{"compound": "MoGa15Ge4Sb8Te4", "space_group": "P1", "system": "(1-20) surface", "method": "r2SCAN+rVV10", "remark": "may be polar", "surface energy per unit area [J m-2]": 0.74}
{"compound": "Dy2PbTe (dysprosium lead telluride)", "space_group": "I41/amd, No. 141", "method": "r2SCAN+rVV10", "remark": "4f moments left out", "magnetic moment per atom [μB per atom]": 0.00}
{"compound": "YSc2Mg2", "space_group": "Cmcm", "method": "DFT (PBEsol)", "calculated band gap E_g [eV]": 0.00}
{"compound": "intermetallic Rb2NaAu2", "space_group": "C2/c, No. 15", "method": "DFT (r2SCAN)", "volume per atom [Å³/atom]": 35.3}
{"compound": "NaCl-type SrO", "method": "r2SCAN's harmonic phonons", "zero-point correction to E_g from r2SCAN phonons, excluding lattice expansion [meV]": -355, "fixed-cell band-gap renormalisation at room temperature using r2SCAN phonons [meV]": -402}
{"compound": "AgZn2InS4 (silver zinc indium sulfide)", "space_group": "I-42m, No. 121", "experiment": "Ag0.5In0.5ZnS2 (alloy): optical gap = 1.95 eV (solid solution of ZnS and AgInS2)", "method": "DD-RSH-CAM with spin-orbit coupling", "calculated band gap E_g [eV]": 2.74}
{"compound": "Cu2HgSnTeSe3", "space_group": "Cm, No. 8", "method": "r2SCAN+rVV10", "B_0 [GPa]": 60}
{"compound": "(0001)-oriented CaGeBr4 surface", "space_group": "R-3m, No. 166", "method": "HSE06, as a correction to r2SCAN+rVV10", "ionisation energy calculated with HSE06 [eV]": 7.09, "depth of the HSE06 conduction band edge below the vacuum level at the most stable surface [eV]": 4.13}
{"compound": "Sc2Au", "space_group": "Pnma", "system": "(210) surface", "method": "DFT (PBEsol)", "surface energy per unit area [J m-2]": 1.47}
{"compound": "intermetallic CoCu", "space_group": "P3m1, No. 156", "method": "DFT (r2SCAN)", "remark": "the magnetic order is undecided", "maximum on-site magnetic moment [μB]": 1.94, "saturation magnetisation μ_0M_s [T]": 0.95, "unsigned degree of spin polarisation at E_F [%]": 46, "energy change from FM to the most stable non-FM ordering [meV per magnetic atom]": 1}
{"compound": "Ga3SiCN3", "space_group": "Pm, No. 6", "method": "r2SCAN+rVV10", "volumetric mass density [g/cm³]": 5.51, "energy relative to competing phases [meV per atom]": 42, "E_coh [eV atom⁻¹]": 5.15}
{"compound": "Ba2CuScO4 (barium copper scandium oxide)", "space_group": "P4/mmm, No. 123", "system": "element: O, face: (1 0 1)", "method": "DFT (r2SCAN)", "energy to create one oxygen vacancy on a crystal facet [eV]": 4.35}
{"compound": "Ti3NbIn2N2 (titanium niobium indium nitride)", "space_group": "P3m1, No. 156", "system": "(10-11) surface plane", "method": "DFT (r2SCAN)", "surface energy per unit area [J m-2]": 1.64}
{"compound": "MgZnO2", "space_group": "Pna21", "method": "hybrid DFT (HSE06)", "HSE06 Fermi surface complexity factor for electrons": 1, "smallest principal electron effective mass (HSE06) [m0]": 0.33, "m_e* (HSE06, heaviest direction) [m0]": 0.33, "assured n-type complexity factor calculated with the HSE06 hybrid functional": 1, "assured electron DOS mass m_de calculated with the HSE06 hybrid functional [m0]": 0.33, "smallest HSE06 direct gap between the first and second conduction bands near the band edge (up to 5 eV) [eV]": 4.04}
{"compound": "wurtz-stannite Li2CdGeS4", "experiment": "band gap = 3.1 eV (powder, diffuse reflectance)", "method": "hybrid DFT (HSE06)", "calculated minimum direct band gap [eV]": 3.47, "bandgap calculated with spin–orbit coupling (SOC) [eV]": 3.45, "volumetric mass density [g/cm³]": 3.18, "energy relative to competing phases [meV per atom]": -11}
{"compound": "SmInS3", "space_group": "Pmc21", "method": "r2SCAN+rVV10", "minimum anti-site pair energy [eV]": 1.96}
{"compound": "Pb18TiSnO22 (lead titanium tin oxide)", "space_group": "I4, No. 79", "method": "HSE06+D3", "calculated band gap E_g [eV]": 2.35}
{"compound": "LiPdSb (lithium palladium antimonide)", "space_group": "P63/mmc, No. 194", "method": "DFT (r2SCAN)", "E_f [eV atom⁻¹]": -0.58}
{"compound": "Mg4Ta6O19 (magnesium tantalum oxide)", "space_group": "I23, No. 197", "method": "hybrid DFT (HSE06)", "calculated minimum direct band gap [eV]": 4.53, "bandgap calculated with spin–orbit coupling (SOC) [eV]": 4.54}
{"compound": "intermetallic WMo", "space_group": "Fd-3m, No. 227", "method": "phonons alone in r2SCAN, at 300 K", "r2SCAN electron mean free path at room temperature [nm]": 15.1}
{"compound": "intermetallic SrCaZn2", "space_group": "Pmc21, No. 26", "method": "DFT (r2SCAN)", "magnetic moment per atom [μB per atom]": 0.00}
{"compound": "intermetallic MnPt6Zn5", "space_group": "Cmmm, No. 65", "method": "DFT (r2SCAN)", "volume per atom [Å³/atom]": 14.3}
{"compound": "MgAl2SiN4", "space_group": "Pmn21, No. 31", "method": "hybrid DFT (HSE06)", "calculated band gap E_g [eV]": 5.69}
{"compound": "Sr4SnO6 (strontium tin oxide)", "space_group": "R-3c, No. 167", "method": "DFT (r2SCAN)", "remark": "no self-trapped carrier was found", "electron self-trapping energy [eV]": 0.00}